Simulation summary

At the r2SCAN level, cubic rhenium mononitride in F-43m, #216 shows a volume of 12.0 Å³ per atom.
At the r2SCAN level, trigonal FeCo₂ in P-3m1, #164 shows a formation energy of -0.10 eV per atom.
According to r²SCANh, hexagonal FeInO3 in P63/mmc has a volume of 11.7 Å³ per atom. As measured, FeInO3 (P63/mmc) has a volume of 11.67 Å³/atom (296 K, diffraction).
At the r2SCAN level, orthorhombic BeCN₂ in Cmc2₁, #36 shows a shear modulus of 100 GPa and a Young's modulus of 256 GPa.
According to PBEsol, orthorhombic V₂IrB in Cmcm, #63 has a shear modulus of 128 GPa and a Young's modulus of 333 GPa.
At the r2SCAN level, orthorhombic NiB₄N₄ in Pmm2, #25 shows a formation energy of -1.08 eV per atom.
At the r2SCAN level, tetragonal Mn₄Fe in I4/m, #87 shows a volume of 13.0 Å³ per atom.
According to r2SCAN, orthorhombic VMn₃ in Immm, #71 has a volume of 14.2 Å³ per atom.